With GGA-PBEsol, we obtain for NaLi2LuP2 (P-3m1, #164) an electron effective mass of 0.41 m_e.

Calculations on ordered Cs0.5K0.5GeH3 (Pm, #6) with HSE06 yield a density of 2.673 g/cm³, a mean distance to the nearest neighbour of 1.895 Å, a lattice constant a of 5.050 Å, a lattice constant b of 5.764 Å, a lattice constant c of 7.335 Å and a β of the conventional cell of 109.8 °.

With r²SCAN, we obtain for face-centered cubic rhodium metal (under biaxial strain of +2% in the (110) plane) a volume of 14 Å³/atom. When unstrained Rh (Fm-3m) is measured, the volume is 13.75 Å³/atom (diffraction).

With r²SCAN, we obtain for EuMg2Ag4 (I4/mmm, #139) a formation energy of -0.3 eV/atom.

With GGA-PBEsol, we obtain for ordered PbZnS1.75Se0.25 (P3m1, #156) a formation energy of -0.5 eV/atom.

With optB86b-vdW, we obtain for LaCrH6 (R-3m, #166) (remark: not the ground state) a magnetic moment of 0.4 μB/atom.

With HSE06, we obtain for monoclinic Cu2SiS3 (P = 10 GPa) a longest distance from S to its first shell of neighbours of 2.257 Å and a change in volume of -9.447 %.

Calculations on Rb2MgGeS4 (I-42m) with B1WC yield a volume of 25 Å³/atom.

With GGA-PBEsol, we obtain for ordered Mg0.6Zn0.4S0.2Te0.8 (R3m, #160) (at the lattice parameters of Cd3Zn2STe4) an electron effective mass of 0.17 m_e.

Calculations on Ag2TiSSe2 (Cmc21, #36) with r²SCAN yield a formation energy of -0.7 eV/atom.

Calculations on Rb3RhH6 (Fm-3m, #225) with LDA (remark: doubtful: it includes the strain energy of another functional's geometry) yield a formation energy of -0.4 eV/atom.

Calculations on Sn2Te3 (R-3m, #166) (under biaxial strain of +2.4% in the (0001) plane) with r2SCAN+rVV10 yield a density of states within about 0.2 eV of the Fermi level of 0.484 states/eV per atom and a mean in-plane stress, positive in tension of 1.149 GPa.

With LDA, we obtain for Mo3CrAl2C2 (P3m1) a density of states within about 0.2 eV of the Fermi level of 0.665 states/eV per atom.

Calculations on BaPt3Si (P4/nmm, #129) with WC yield a density of states within about 0.2 eV of the Fermi level of 0.243 states/eV per atom.

Calculations on Ca2NdRuO6 (Fm-3m) with GGA-PBEsol (remark: doubtful) yield a magnetic moment of 0.0 μB/atom.

Calculations on Au7Cu (I4/mmm, #139) with LDA (remark: doubtful) yield a density of states within about 0.2 eV of the Fermi level of 0.266 states/eV per atom.

Calculations on Ir2Pt3 (R-3m, #166) with PET-OMat-S (machine-learned potential) (remark: without LO-TO splitting) yield a highest zone-center phonon of 196 cm-1.

Calculations on Ba3InO (Pm-3m) with LDA yield a volume of 31 Å³/atom.

Calculations on Al4As3Sb (R3m) with GGA-PBEsol yield a formation energy of -0.3 eV/atom.

With HSE06, we obtain for ScV2Ga4 (I4/mmm, #139) a density of states within about 0.2 eV of the Fermi level of 0.321 states/eV per atom, a shear modulus (Hill average) of 88.98 GPa, a Young's modulus (Hill average) of 218.2 GPa, an elastic constant C11 of 232.1 GPa, an elastic constant C12 of 115.9 GPa and an elastic constant C13 of 57.12 GPa.

With SevenNet-l3i5+D3(BJ) (machine-learned potential), we obtain for ordered ZnSe0.5S0.5 (Pmc21, #26) a volume of 21 Å³/atom.

With r²SCAN, we obtain for 4H-elemental silver (uniaxial [0001] strain of -3%, laterally clamped) (remark: doubtful: the k-mesh, or the interpolation on it, may be too coarse) a mean distance to the nearest neighbour of 2.859 Å, a shortest distance from Ag to its first shell of neighbours of 2.859 Å and a longest distance from Ag to its first shell of neighbours of 2.891 Å.

With r2SCAN+rVV10, we obtain for TiNb4 (C2/m, #12) (uniaxially strained by +0.8% along [100]) a volume of 18 Å³/atom.

With SevenNet-l3i5 (machine-learned potential), we obtain for RhBiSe (P213) (+2% biaxial strain in the (111) plane) an energy relative to the unstrained cell of 6.716 meV/atom and a mean in-plane stress, positive in tension of 2.421 GPa.